Simulation summary

tetragonal Al1 Si3 Ti4 [I4/mmm], Ga_Si center (next to 2 Al, 2 Si and 8 Ti), 1/12 substitution by DFT-PBEsol -> substitution energy 0.2 eV
tetragonal Ag1 Au1 F4 [I4/mcm], O_F center, 6.25% O doping by HSE06@PBE -> calculated widest gap in the density of states around E_F 1.479 eV, calculated HOMO-LUMO gap 1.479 eV, net spin magnetization integrated over the cell 1 μB, maximum site-projected spin moment 0.217 μB
Al1 N3 Sc2, (101̄0)-cut slab, film thickness ~8 Å, {211}-oriented with respect to the parent cubic axes, Y in place of the outermost Sc by r²SCAN+rVV10 -> valence band maximum below the vacuum level 3.2 eV
ZrPtS4 [P2/m] by HSE06@PBE -> calculated band gap 1.2 eV
rhombohedral Fe7 Zn1 [R3̄m], near configuration by DFT-PBEsol -> density of states N(E) averaged over approximately E_F ± 0.4 eV 0.981 states/eV per atom, spin polarization near the Fermi level 11.98 %, net spin magnetization integrated over the cell 29.09 μB, maximum site-projected spin moment 2.113 μB, pair association energy (negative favors association) -0.189 eV
tetragonal C3 Hf2 Ta1 [I4/mmm], (001) surface, 13.7 Å thick film by DFT-PBE -> ⟨d_NN⟩ 2.220 angstrom, extent of the slab's atomic coordinates along the surface normal 11.35 angstrom, shortest interatomic distance 2.178 angstrom
CdI2-type HfS₂, ultrathin sheet, N = 3 layers by DFT (LDA) -> hole conductivity effective mass (directional harmonic mean) 0.245 m₀
BeCu3O4 [P3m1], N substituting for O (site 1 of 4), 25% N by DFT-PBEsol -> density of states N(E) averaged over approximately E_F ± 0.4 eV 0.608 states/eV per atom
cubic SrTiO3 [Pm-3m] by DFT-PBE -> incompressibility 169 GPa; vs measured: bulk modulus 177 GPa (cubic perovskite, resonant ultrasound spectroscopy)
rhombohedral As1 Ga2 In2 P3 [R3m], Cd_In center (next to 4 P), 1/8 substitution by LAK (remark: doubtful: it includes the strain energy of another functional's geometry) -> substitution energy 1.2 eV
KNbSe2 [P63/mmc], Br substituting for Se, under -2% of biaxial strain in the (0001) plane, 1 in 16 by DFT-PBE -> substitution energy 1.5 eV
hexagonal Al1 Mn1 Ni1 [P6₃/mmc], (112̄0) surface, 4.1 Å thick film by DFT-PBE -> ⟨d_NN⟩ 2.502 angstrom, extent of the slab's atomic coordinates along the surface normal 2.519 angstrom, shortest interatomic distance 2.470 angstrom
monoclinic C1 Hf3 N2 [P2₁/m], V_C (q = 0) center, relative to the pure elements, supercell of 24 atoms by MACE-MPA-0 (machine-learned potential) -> energy of formation 2.3 eV
alpha-CsCl, (110) surface, 11.5 Å thick film by HSE06@PBE -> valence band maximum below the vacuum level 6.4 eV; vs measured: CsCl (Pm-3m): ionisation energy 7.71 eV (photoelectric threshold)
MnSb, (11-20) film, about 8 Å thick, with Ni for the outermost Mn by DFT-r2SCAN -> magnetization M 0.8 μB per atom
Pt5S2Se8 [P1], Bi substituting for Pt (site 1 of 5), 1 in 10 by GFN1-xTB (tight binding) -> density of states N(E) averaged over approximately E_F ± 0.4 eV 0.335 states/eV per atom
HgZnTe2 [R3m], (11-20) surface, 11.1 Å film by DFT-r2SCAN -> EA 4.0 eV
tetragonal Co12 Nb1 Ta1 Ti2 [I4/mmm] by DFT-PBE (remark: doubtful: it includes the strain energy of another functional's geometry) -> formation energy from the elements -0.2 eV/atom
hexagonal Fe3 Re1 [P6₃/mmc], Ti_Re center, 16.7% Ti doping by DFT-PBE -> density of states N(E) averaged over approximately E_F ± 0.4 eV 1.171 states/eV per atom, spin polarization near the Fermi level -14.49 %, net spin magnetization integrated over the cell 4.642 μB, maximum site-projected spin moment 0.338 μB
orthorhombic Mo1 Ti1 [Cmme], (010) surface, 6.8 Å thick film by DFT (LDA) -> density of states N(E) averaged over approximately E_F ± 0.2 eV 1.435 states/eV per atom
rhombohedral Ga1 In1 O3 [R3̄] by MACE-MPA-0+D3(BJ) (machine-learned potential) -> average volume per atom 11 Å3/atom; vs measured: Ga1 In1 O3 (P63/mmc): volume 11.42 Å³/atom (diffraction)
tetragonal Al2 In1 P3 [I4̄m2], (100) surface, 4.0 Å thick film by HSE06@PBE -> calculated minimum direct energy gap 2.828 eV
La4Mg3Zn [Im-3m], neutral La vacancy, 32-atom cell by DFT-PBEsol -> density of states N(E) averaged over approximately E_F ± 0.4 eV 1.007 states/eV per atom
orthorhombic Al1 P1 [Imm2], V_P (q = 0) center, (110)-oriented, in-plane biaxial strain of -1%, supercell size 32 atoms by DFT-PBEsol -> mean outward relaxation of the nearest neighbours around the defect -0.232 angstrom, largest host-atom relaxation distance 0.319 angstrom